DFT results

| formula | symmetry | system | method | remark | result | expt. |
|---|---|---|---|---|---|---|
| O3SnTi | Imma, no. 74 | - | DFT-PBE | doubtful | direction-averaged optical dielectric constant 9.657; isotropically averaged refractive index n(λ → ∞) 3.107 | - |
| N4Nb2TaZr | P2/m, no. 10 | at 2.5 gigapascals | DFT-PBE | - | length of lattice vector a 5.451 Å; b lattice parameter 3.154 Å; lattice constant c 5.436 Å; crystal density 9.692 g/cc; ⟨dNN⟩ 2.209 Å | - |
| MnNbSi | P-62m, no. 189 | - | WC | - | mean atomic volume 13.5 Å³ per atom | volume = 14.07 Å³/atom (diffraction) |
| InAlPSb | P3m1 | - | DFT-PBEsol | - | elastic stiffness coefficient c44 22.59 GPa; νH 0.290; empirical Vickers hardness estimate 4.334 GPa; speed of sound (longitudinal, polycrystalline) 4.645 km s⁻¹; transverse wave speed cT in a polycrystalline solid 2.527 km s⁻¹; Debye temperature from elastic constants 279.1 K | - |
| MgSeTeZn | P3m1, no. 156 | - | GLLB-SC | - | direction-averaged hole mass mh (harmonic mean) 0.451 mₑ | - |
| HfSTe | - | nanosheet, in-plane εxx = εyy = +0.5% | DFT (r2SCAN) | - | EA 4.58 eV | - |
| CHf3N2 | P-3m1, no. 164 | uniaxial strain ε = -1% along [0001] | DFT (LDA) | - | average Poisson strain 0.277 % | - |
| C3Hf2Mo | P63mc, no. 186 | uniaxial strain ε = +3% along [11-20] | DFT-PBE | - | density of electronic states g(E) within roughly 0.4 eV on either side of the Fermi level 0.646 states/eV per atom | - |
| phenacite-type Ge3N4 | - | biaxial ε∥ = +0.75%, (0001) plane | DFT-PBEsol | - | out-of-plane strain normal to (0001) -0.333 % | - |
| NaV11O17 | Cm | - | DFT (r2SCAN) | - | largest atomic spin magnetic moment 1.860 Bohr magnetons | - |
| N2ScY | Fd-3m, no. 227 | - | DFT (LDA) | doubtful: it includes the strain energy of another functional's geometry | total-energy difference E − E(ordered P4/mmm) -37.78 meV/atom | - |
| Fe2MnNi2 | P4/mmm, no. 123 | - | MEAM (force field) | - | incompressibility 168 GPa | - |
| AlB3N3P | Cm | -0.5% uniaxial strain along [001] | PBE+D3(BJ) | - | density of electronic states g(E) within roughly 0.4 eV on either side of the Fermi level 0.113 states/eV per atom | - |
| Re2MoO9 | Cmmm | - | PET-OMat-S (machine-learned potential) | - | arithmetic mean of the Voigt and Reuss shear moduli 103.0 GPa; Hill Young's modulus EH 248.0 GPa | - |
| AgAl2Cu | R3m, no. 160 | biaxial ε∥ = -2%, (11-20) plane | DFT-PBE | - | length of lattice vector a 2.861 Å; lattice constant c 25.42 Å; crystal density 6.097 g/cc; ⟨dNN⟩ 2.614 Å; min. Cu–1NN distance 2.509 Å; maximum first-shell Cu–neighbour separation r_max 2.958 Å | - |
| BiGeSbSe4 | Cm, no. 8 | - | DFT (r2SCAN) | doubtful: it includes the strain energy of another functional's geometry | E_f -0.27 eV atom⁻¹ | - |